Computed values

Formula & Space group & System & Theory & Remark & Result & experiment \\
\hline
In$_6$PAs$_4$Sb & Pmm2, #25 & - & r2SCAN+D3(BJ) & doubtful: it includes the strain energy of another functional's geometry & E$_{form}$ -0.32 eV atom⁻¹ & - \\
YSeCl & Pmmn, #59 & - & HSE06+D3 & - & a-axis length 4.044 Å; cell parameter along the b axis 5.606 Å; c lattice constant 7.727 Å; crystallographic density D$_x$ 3.855 g/cm3; average nearest-neighbor distance 2.711 Å; mean separation ⟨d⟩ between selenium and its 4 closest neighbors 2.843 Å & - \\
Hf$_2$GaC & P6$_3$/mmc, #194 & - & DFT-PBEsol & without LO-TO splitting & ω$_{max}$(Γ) 611 cm^-1 & - \\
L12 VPd$_3$ & - & under uniaxial strain of +2.25% in the [111] direction, other dimensions fixed & hybrid DFT (HSE06) & not the ground state & theoretical E$_{gap}$ 0.00 eV & - \\
OsCu$_5$ & Cmmm, #65 & - & MACE-MPA-0 (machine-learned potential) & - & E$_{form}$ 0.28 eV atom⁻¹ & - \\
AlB$_2$ & P6/mmm, #191 & uniaxial strain ε = -1% along [0001] & DFT (LDA) & - & lowest zone-center optical phonon frequency (negative if imaginary) 314.9 cm^-1 & - \\
SrCuO6I & P312 & -0.75% uniaxial strain along [1-100] & DFT-PBEsol & without LO-TO splitting & ω$_{max}$(Γ) 681 cm^-1 & - \\
LiCo2Si & Fm-3m & on the lattice of MnCo2Si & DFT-PBEsol & without LO-TO splitting & ω$_{max}$(Γ) 498 cm^-1 & - \\
Pd4CuGaAs & P4/mmm, no. 123 & - & DFT (r2SCAN) & - & a-axis length 3.980 Å; c lattice constant 6.650 Å; crystallographic density D$_x$ 9.994 g/cm3; average nearest-neighbor distance 2.569 Å & - \\
SnPt$_2$S$_2$Te$_3$Se & Cm, #8 & - & DFT (LDA) & doubtful: it includes the strain energy of another functional's geometry & E$_{form}$ -0.34 eV atom⁻¹ & - \\
NbCo5 & Cmmm & - & SevenNet-l3i5 (machine-learned potential) & - & cell volume per atom 11.8 A^3/atom & - \\
antifluorite Na$_2$S & - & - & AM05 & - & cell volume per atom 23.7 A^3/atom & volume = 23.39 Å³/atom (diffraction) \\
NaLiCo$_2$O$_4$ & R$\bar{3}$m, #166 & superlattice period 1 + 1 & DFT (r2SCAN) & - & directionally averaged hole effective mass (harmonic mean) 3.766 m0 & - \\
hexagonal diamond Si & P6$_3$/mmc, #194 & - & DFT-PBEsol & - & bulk modulus B 94 GPa & Si (Fd-3m): bulk modulus = 100 GPa (single crystal, 298 K, from single-crystal elastic constants) \\
ordered LaTe$_{0.5}$S$_{0.5}$ & R3m, #160 & - & DFT-PBEsol & - & C$_{33}$ 119.7 GPa; C$_{44}$ 56.08 GPa; ν$_H$ 0.282; longitudinal wave velocity of the polycrystalline aggregate 4.342 km/s; S-wave velocity of the polycrystalline material 2.394 km/s; Debye temperature from elastic constants 260.1 K & - \\
AgCu$_2$Sn$_2$ & P$\bar{6}$m2, #187 & - & SOGGA & - & mean density of states in a window of roughly ±0.2 eV centred on E$_F$ 0.360 states/eV per atom & - \\
Mg$_6$ZnSn & Amm2, #38 & - & DFT-PBEsol & doubtful: it relaxed to a cell whose proportions differ from the given one's by over 8% & mean density of states in a window of roughly ±0.2 eV centred on E$_F$ 0.447 states/eV per atom & - \\
MgZn$_2$As$_2$ & P$\bar{3}$m1, #164 & same cell size and shape as MgZn$_2$P$_2$ & GW (G0W0 from HSE06) & - & theoretical E$_{gap}$ 0.93 eV & - \\
4H-Ge & P63/mmc & +3.6% biaxial strain in the (11-20) plane, other dimensions held & GFN1-xTB (tight binding) & - & strain energy 28.53 meV atom⁻¹; mean biaxial stress (tension positive) 4.683 GPa & - \\
LaTi$_2$Zn & P4/mmm, #123 & - & MS-PBEl & doubtful & mean density of states in a window of roughly ±0.2 eV centred on E$_F$ 0.819 states/eV per atom & - \\
BaSr2MgTe4 & Cmmm & - & DFT (r2SCAN) & - & crystallographic density D$_x$ 4.866 g/cm3; average nearest-neighbor distance 3.214 Å; a-axis length 9.363 Å; cell parameter along the b axis 13.24 Å; c lattice constant 4.666 Å; average nearest-neighbor distance at the 6-coordinate Mg site 3.119 Å & - \\
Ca2Co2BSi & Immm & -3% biaxial strain in the (100) plane, other dimensions held & DFT-PBEsol & - & mean density of states in a window of roughly ±0.2 eV centred on E$_F$ 0.469 states/eV per atom; strain energy 21.14 meV atom⁻¹; mean biaxial stress (tension positive) -7.065 GPa & - \\
In$_5$GaP$_5$As & P3m1, #156 & ε$_{biax}$ = +2% in the (11$\bar{2}$0) plane & DFT-PBEsol & - & cell volume per atom 25.6 A^3/atom & - \\
BaCa$_2$Bi$_2$ & P$\bar{3}$m1, #164 & - & DFT-PBEsol & - & Debye temperature from elastic constants 168.2 K & - \\
CaPtCu4 & P-6m2 & - & PET-OMAD-S (machine-learned potential) & - & E$_{form}$ -0.29 eV atom⁻¹ & - \\
Ga$_2$Se$_2$Te & I4$_1$md, #109 & under biaxial strain of -4.5% in the (110) plane, other dimensions fixed & DFT-PBEsol & - & strain energy 22.12 meV atom⁻¹; mean biaxial stress (tension positive) -2.932 GPa & - \\
Nb$_2$CrMn & Fm$\bar{3}$m, #225 & uniaxial strain ε = -2% along [001] & DFT (r2SCAN) & - & cell volume per atom 14.3 A^3/atom & - \\
Cu$_2$O & Fm$\bar{3}$m, #225 & - & MACE-MPA-0 (machine-learned potential) & - & cell volume per atom 11.6 A^3/atom & Cu2O (Pn-3m): volume = 12.97 Å³/atom (diffraction) \\
AgAlS2 & C2/c & - & DFT (r2SCAN) & without LO-TO splitting & ω$_{max}$(Γ) 507 cm^-1 & - \\
Ca$_2$MgNAs & P4/mmm, #123 & - & DFT-PBEsol & - & bulk modulus B 73 GPa & - \\
BeZnTe$_2$ & I$\bar{4}$2d, #122 & - & DFT (LDA) & - & conduction-band effective mass 0.35 m0 & - \\
Ge$_2$NiF$_6$ & P$\bar{3}$, #147 & - & rVV10 & - & maximum local spin moment 1.695 Bohr magnetons & - \\